DFT results

Zr5Ge2As2 (Cmce) was studied in DFT (r2SCAN), where its cell volume per atom equals 19.5 Å³ per atom.

TlAsO2 (Cc) was studied in rev-vdW-DF2, where its formation energy from the elements equals -1.14 eV per atom.

NdCuOTe (P4/nmm) was studied in r²SCAN+rVV10 (remark: no self-trapped carrier was found), where its E_ST (hole) equals 0.00 eV.

Within r²SCAN+rVV10, the (100) surface of K2Se2O7 (C2/c) is found to have an ionization potential of 7.37 eV.

Within r²SCAN+rVV10, La3TlO (Pm-3m) is found to have an incompressibility of 74 GPa.

Ag2HgSnTe3S (Cm) was studied in r²SCAN with spin-orbit coupling, where its valence-band-edge spin splitting calculated with r²SCAN equals 222 meV, its linear spin-splitting coefficient at the valence band maximum (r2SCAN) equals 2.45 eV Å, its relative weight of the Rashba component in the r2SCAN valence-band-edge spin texture equals 50 %, its fraction of the valence-band-edge spin texture along a single axis (r2SCAN) equals 100 % and its overall single-axis fraction of the VBM spin texture (r2SCAN) equals 95 %.

Within DFT (r2SCAN), Sc4CoNi2 (R-3m) (remark: the magnetic order is undecided) is found to have a site magnetic moment (max.) of 1.01 Bohr magnetons, a μ_0M of 0.00 T, an abs(P(E_F)) of 0.00 % and an energetic preference for ferromagnetism over the lowest-lying alternative ordering of -6 meV per magnetic atom.

InSn2Sb (I-42d) was studied in r²SCAN+rVV10, where its cell volume per atom equals 35.2 Å³ per atom.

Mn3Fe5 (Cmmm) was studied in DFT (r2SCAN), where its shear modulus G equals 59 GPa and its elastic modulus (E) equals 151 GPa.

dinickel germanide (Ni2Ge) (P63/mmc) was studied in DFT (r2SCAN), where its ρ_calc equals 9.14 g/cm3, its decomposition energy ΔE_d (compound minus competing phases) equals 34 meV per atom, its cohesive energy of the solid equals 4.61 eV per atom and its electronic density of states at the Fermi level N(E_F) equals 0.60 per eV per atom.

The (10-10) face of Lu8Y7GaO24 (P-3m1) was studied in DFT (r2SCAN), where its surface energy σ equals 1.12 J/m².

Within r²SCAN+U, Tl2Mn3F8 (C2/m) is found to have a formation energy from the elements of -2.61 eV per atom.

Within DFT (r2SCAN), Pd3S (Cmcm) is found to have a calculated bandgap energy of 0.00 eV.

The (100) surface of gamma-Nb4N3 (I4/mmm) (slab: large) was studied in DFT (r2SCAN), where its O adsorption energy (r2SCAN) equals -1.78 eV.

Within r²SCAN+rVV10, the (210) surface of Mg3CdTe4 (P-43m) is found to have a surface energy σ of 0.53 J/m².

Within DFT (r2SCAN), LuAgSn (P-62m) is found to have a ρ_calc of 9.83 g/cm3, a decomposition energy ΔE_d (compound minus competing phases) of 15 meV per atom, a cohesive energy of the solid of 4.00 eV per atom and an electronic density of states at the Fermi level N(E_F) of 0.13 per eV per atom.

Interstitial magnesium (Mg_{i}) in Fe3Al2Si3 (P-1) was studied in DFT (r2SCAN), where its change in total magnetization of the cell upon insertion of one Mg atom equals 2 Bohr magnetons.

The (1 0 0) face of La3Ir2Cu (Pnma) was studied in DFT (r2SCAN), where its vacuum work function equals 2.94 eV.

Within DFT (r2SCAN), the (1 1 1) face of columbite-type zinc metavanadate is found to have a surface energy σ of 0.65 J/m².

Within RPBE, the (1 0 1) face of CuZn2AlS4 (I-42m) (remark: on (101), next to S and Zn) is found to have an E_a(H2(g) dissociative adsorption, RPBE) of 0.59 eV and a H2 dissociation TS energy (RPBE) of 0.59 eV.

The (1 2 1) face of orthorhombic strontium metaplumbate (Pnma) was studied in DFT-PBEsol, where its ionization potential equals 6.07 eV.

Within DFT (r2SCAN), Hf4AgZn (P4/mmm) is found to have a magnetic moment of 0.00 Bohr magnetons per atom.

Within hybrid DFT (HSE06), indium pyrosilicate (In2Si2O7) (C2/m) (remark: or more) is found to have a HSE06 minimum direct CB1–CB2 splitting near the CBM of 3 eV.

The (3 1 -1) face of Zr4Al2S (C2/m) was studied in the study of a molecule's splitting in DFT (r²SCAN, on a path from the gas that only a learned potential relaxed) (remark: on (31−1)), where its dissociative adsorption barrier of gas-phase H2 (r2SCAN) equals 0 eV.

KTmBr4 (C2/c) was studied in r²SCAN+rVV10, where its formation energy from the elements equals -2.05 eV per atom.

Within r²SCAN+rVV10, CaMgAl (Imma) is found to have an incompressibility of 44 GPa.

The (1 0 1) face of Hf2VFeAl2 (Cmcm) was studied in DFT (r2SCAN), where its surface energy σ equals 2.04 J/m².

Within DFT (r2SCAN), AcNbO4 (I41/a) is found to have a calculated smallest direct gap of 4.97 eV.

The (010) surface of Ca3C3Cl2 (Cmcm) was studied in DFT (r2SCAN), where its surface energy σ equals 0.63 J/m².

In the lab, KNbO3 (Amm2) shows a formation enthalpy of -1336 kJ/mol (orthorhombic perovskite, powder, 298 K, oxide melt solution calorimetry with thermochemical cycle). KNbO3 (Amm2) was studied in r²SCAN+rVV10, where its formation energy from the elements equals -2.83 eV per atom.

Within DFT (r2SCAN), the (1 1 4) face of D023 MnPd3 is found to have a r2SCAN-calculated adsorption energy E_ads for CO of -2.127 eV.

Experimentally, PbSb2O6 (P-31m) has an optical gap of 3.54 eV (taking the edge as indirect, at an unstated temperature, by diffuse reflectance, on a powder). rosiaite (lead metaantimonate) was studied in hybrid DFT (HSE06), where its calculated smallest direct gap equals 3.86 eV, its calculated band gap in the presence of spin-orbit coupling equals 3.33 eV, its ρ_calc equals 6.84 g/cm3 and its decomposition energy ΔE_d (compound minus competing phases) equals -108 meV per atom.